First-principles data

Task: estimate the PBEsol+D3(BJ) result for Br substituting for I in Zn2NI (Pnma) (1 in 8).
Answer: theoretical width of the largest electronic gap close to E_F 1.813 eV and theoretical energy gap between occupied and unoccupied states 1.813 eV

Q: What does MACE-MPA-0+D3(BJ) (machine-learned potential) give for a sheet of Li₂ThBr₆ (P-31m) (1L)?
A: The formation energy from the elements is -1.89 eV/atom.

Task: estimate the HSE result for the (100) surface of YScInN3 (P4/nmm) (9.9 Å film).
Answer: theoretical energy band gap 1.52 eV

Task: estimate the rSCAN result for the (100) surface of SnPtO4 (Cmmm) (6.5 Å film).
Answer: ionisation energy 6.84 eV

Task: estimate the r²SCAN+rVV10 result for a (11-20) slab of BeCdSSe (P3m1) (film thickness 13.3 Å) (remark: doubtful: it includes the strain energy of another functional's geometry).
Answer: E_surf 0.10 J/m2

Task: estimate the GGA-PBEsol result for Ga2Al2AsSb3 (P-4m2).
Answer: theoretical width of the largest electronic gap close to E_F 0.459 eV and theoretical energy gap between occupied and unoccupied states 0.459 eV

Q: What does r²SCAN+D3(BJ)-ATM give for MgCd₅Te₆ (Cm)?
A: The V/N is 34.5 Å^3/atom.

Task: estimate the HSE result for a (110) slab of ordered Mg₀.₂₅Zn₀.₇₅O (Cmcm) (film thickness 11.0 Å).
Answer: theoretical E_g^dir 3.184 eV
Measurements on Mg0.25Zn0.75O (alloy, P63mc) find a band gap of 3.83 eV (film, optical absorption).

Q: What does HSE give for a (11-20) slab of LuPtP (P-6m2) (film thickness 6.1 Å)?
A: The density of states N(E) averaged over approximately E_F ± 0.2 eV is 0.223 states/eV per atom.

Q: What does r²SCAN give for a Fe dopant on a Si site (site 1 of 2) in keatite (SiO₂) (1 in every 12 substituted)?
A: The net spin magnetisation per cell is 4 μB and the largest single-site spin moment (m_max) is 3.124 μB.

Q: What does mBJ give for a neutral Al antisite on the Tl site in TlAlI₄ (P2₁/c) (24-atom simulation cell)?
A: The theoretical width of the largest electronic gap close to E_F is 3.518 eV and the theoretical energy gap between occupied and unoccupied states is 3.518 eV.

Q: What does r²SCAN give for a (100) slab of Ru₂CuAl₆ (C2/m) (film thickness 8.4 Å)?
A: The work function Φ is 3.87 eV.